{"compound": "InAlSiSe4", "space_group": "I222", "method": "DD-RSH-CAM with spin-orbit coupling", "computed excess of the least direct gap over the band gap by DD-RSH-CAM [eV]": 0.30}
{"compound": "NpAu2", "space_group": "P6/mmm", "method": "r2SCAN", "largest atomic moment [μB]": 3.84, "magnetisation [T]": 0.00, "size of the spin polarisation at Fermi level [%]": 0.0, "lead of parallel spins over the best other order [meV per magnetic atom]": -187}
{"compound": "L12 ScGa3", "method": "r2SCAN", "magnetic moment [μB per atom]": 0.00}
{"compound": "NiO2", "space_group": "P-3m1", "method": "PBE", "volume [Å³ per atom]": 12.4}
{"compound": "+1.5% strained Cu(111) at 100 Pa and 400 °C", "method": "RPBE", "remark": "counted from water less hydrogen", "energy of adsorbed O [eV]": 0.97}
{"compound": "Bi2HgS4", "space_group": "C2/m", "method": "r2SCAN", "formation energy [eV per atom]": -0.36}
{"compound": "Sr3Sn2O7", "space_group": "I4/mmm", "experiment": "Sr3Sn2O7 (Cmcm): volume = 14.12 Å³/atom (diffraction)", "method": "r2SCAN", "volume [Å³ per atom]": 14.2}
{"compound": "UNi2As2", "space_group": "P4/nmm", "method": "r2SCAN", "remark": "the magnetic order is undecided", "magnetic moment [μB per atom]": 0.00}
{"compound": "YSeF", "space_group": "Pmmn", "system": "(001) surface", "method": "HSE06, with the vacuum from r2SCAN+rVV10", "ionisation energy by HSE06 at the most stable face [eV]": 5.39, "electron affinity by HSE06 [eV]": 2.50}
{"compound": "chalcopyrite CuGaS2", "space_group": "I-42d", "method": "r2SCAN+rVV10", "formation energy [eV per atom]": -0.71}
{"compound": "ReSi2", "space_group": "P4/mmm", "method": "r2SCAN", "magnetic moment [μB per atom]": 0.00}
{"compound": "ThPt2Ge2", "space_group": "P4/nmm", "system": "(102) surface", "method": "r2SCAN+rVV10", "surface energy [J/m²]": 1.54}
{"compound": "LiNbO3-type LiTaO3", "experiment": "smallest direct gap = 4.9 eV (298 K)", "method": "HSE06", "computed least direct gap [eV]": 5.49}
{"compound": "Co2ZrGe", "space_group": "Fm-3m", "system": "pair: Ge Zr", "method": "PET-OMATPES, in a cluster expansion on structures that the potential relaxed and DFT didn't", "share of antisites at 1000 K by a learned potential's cluster expansion [%]": 0.0, "ordering energy by a learned potential's cluster expansion [meV per atom]": 242}
{"compound": "Ca26AuS27", "space_group": "I4/mmm", "method": "r2SCAN", "remark": "the magnetic order is undecided", "magnetic moment [μB per atom]": 0.02}
{"compound": "Tm2BC2", "space_group": "I4/mmm", "method": "r2SCAN", "formation energy [eV per atom]": -0.66}